DFT results

compound & symmetry & case & observed & theory & remark & result \\
\hline
Li2UN2 & P-3m1 & (11-20) surface, 5.2 Å film & - & PBEsol+SOC & doubtful & net spin moment 0.08 μB/atom \\
SrY4Se5 & R-3m & neutral Se vacancy (site 1 of 3), 30-atom cell, from the pure elements & - & DFT-r2SCAN & - & energy of formation 4.23 eV \\
AlCr3Mn2S8 & R-3m & neutral aluminum-on-manganese antisite, 28-atom cell, from the pure elements & - & r2SCAN+rVV10 & doubtful: it includes the strain energy of another functional's geometry & energy of formation 0.26 eV \\
MnTiSb & Pnma & - & - & TASK & doubtful & net spin moment 0.66 μB/atom \\
NaKTeBr6 & P312 & - & - & DFT (LDA) & - & calculated max. energy gap near E_F 2.571 eV; calculated gap between the highest occupied and lowest unoccupied levels 2.571 eV \\
Zn10AuPt4 & C2/m & neutral gold-on-platinum antisite (site 2 of 2), 45-atom cell, from the pure elements & - & r2SCAN+SOC & doubtful: it includes the strain energy of another functional's geometry & energy of formation 0.62 eV \\
(100)-oriented Zn2Cd3S3Te2 surface & I-4m2 & 4.2 Å film & - & PET-OMat-S+D3(BJ) (machine-learned potential) & - & surface energy σ 0.40 J m⁻² \\
NiAgIn4 & P4/mmm & - & - & AM05 & - & density of electronic states g(E) within roughly 0.4 eV on either side of the Fermi level 0.414 states/eV per atom \\
ZrO2 & C2/m & (010) surface, 16.3 Å film & bulk ZrO2 (monoclinic, P21/c): smallest direct gap 5.3 eV (electron energy loss spectroscopy) & HISS+SOC & - & calculated lowest direct bandgap 6.205 eV \\
ilmenite NiTiO3 & R-3 & Ir substituting for Ti, 1 in 8 & - & DD-r2SCANH & not the ground state; doubtful & calculated max. energy gap near E_F 1.861 eV; calculated gap between the highest occupied and lowest unoccupied levels 0.000 eV \\
Sc3ZnN & R-3c & (10-10) surface, 7.1 Å film & - & DFT-PBEsol & - & WF 3.16 eV \\
Sn6GaIn8 & R-3 & cadmium substituting for indium (13-fold site), 1 in 16 & - & DFT (LDA) & - & density of electronic states g(E) within roughly 0.4 eV on either side of the Fermi level 0.475 states/eV per atom \\
Cs2MnF2Cl4 & I4/mmm & (100) surface, 6.9 Å film & - & DFT-PBEsol & - & electron affinity χ 5.03 eV \\
In3Bi2SbTe9 & Cm & freestanding sheet, 2 layers & - & HISS+SOC & - & calculated lowest direct bandgap 0.848 eV \\
Mn2AsSb & P-6m2 & Bi substituting for Sb, 11.1% Bi & - & DFT-PBEsol & - & cell parameter a 3.736 angstrom; lattice parameter c 5.610 angstrom; average distance from the dopant site to its 6 nearest neighbors 2.721 angstrom; change in cell volume per atom 0.823 % \\
Sc4Ru7Ge6 & Im-3m & Bi substituting for Ge, 1 in 12 & - & vdW-DF3-opt1 & doubtful: it includes the strain energy of another functional's geometry & substitutional energy 1.45 eV \\
Zn2CdSSe2 & C222 & - & - & DFT-HSE06 & - & calculated energy gap 1.33 eV \\
Cu2MgSiS4 & Pmn2_1 & gallium substituting for copper, 1 in 8 & undoped Cu2MgSiS4 (Pmn21): band gap 3.2 eV (powder, UV/Vis/NIR diffuse reflectance) & DFT-HSE06 & - & calculated max. energy gap near E_F 2.364 eV; calculated gap between the highest occupied and lowest unoccupied levels 2.364 eV \\
B5PAs2Sb2 & Imm2 & (010) surface, 3.5 Å film & - & DFT-r2SCAN & - & calculated energy gap 0.00 eV \\
SnAuNiSb & P3m1 & - & - & optB86b-vdW & - & density of electronic states g(E) within roughly 0.2 eV on either side of the Fermi level 0.438 states/eV per atom; mean Fermi speed 7.227 10⁵ m/s \\
(10-10)-oriented Co3Ta2Si surface & P6_3/mmc & 4.2 Å film & - & DFT-HSE06 & - & calculated energy gap 0.00 eV \\
FeHfGe & P4/nmm & - & - & MACE-MPA-0 (machine-learned potential) & - & min. optical phonon freq. at Γ (imag. as negative) 83.36 cm^-1 \\
Cd4SSe2Te & I-42m & - & - & DFT-r2SCAN & - & hole conductivity effective mass (directional harmonic mean) 0.266 m_0 \\
(0001)-oriented Zn2PdMg4 surface & R-3m & 14.4 Å film & - & DFT-PBEsol & - & density of electronic states g(E) within roughly 0.2 eV on either side of the Fermi level 0.391 states/eV per atom \\
BiTlLiCs & R3m & germanium substituting for bismuth, 1 in 8 & - & DFT-HSE06 & doubtful: it includes the strain energy of another functional's geometry & substitutional energy 1.44 eV \\
SnAuCu & I4/mmm & - & - & DFT (LDA) & - & cell volume per atom 17.4 Å³ per atom \\
(100)-oriented BaSiTe3 surface & P-1 & 16.9 Å film & - & PBEsol+D3(BJ) & - & ionisation energy 4.61 eV \\
La5Ir2 & C2/c & (001) surface, 7.3 Å film & - & DFT-PBEsol & - & WF 3.02 eV \\
PtIrRuMo3 & Amm2 & - & - & DFT-r2SCAN & - & cell parameter a 8.943 angstrom; unit-cell edge length b 2.763 angstrom; lattice parameter c 14.44 angstrom \\
(101)-oriented Sn2Ta surface & I4/mcm & 8.6 Å film & - & DFT-r2SCAN & - & surface energy σ 1.07 J m⁻² \\
TiPtGa & P63/mmc & (11-20) surface, 4.4 Å film & - & DFT-PBEsol & - & WF 4.78 eV \\
In5Al2As7 & I-4m2 & Zn substituting for In (site 1 of 3), 1 in 10 & - & DFT (LDA) & doubtful: it includes the strain energy of another functional's geometry & substitutional energy 0.53 eV \\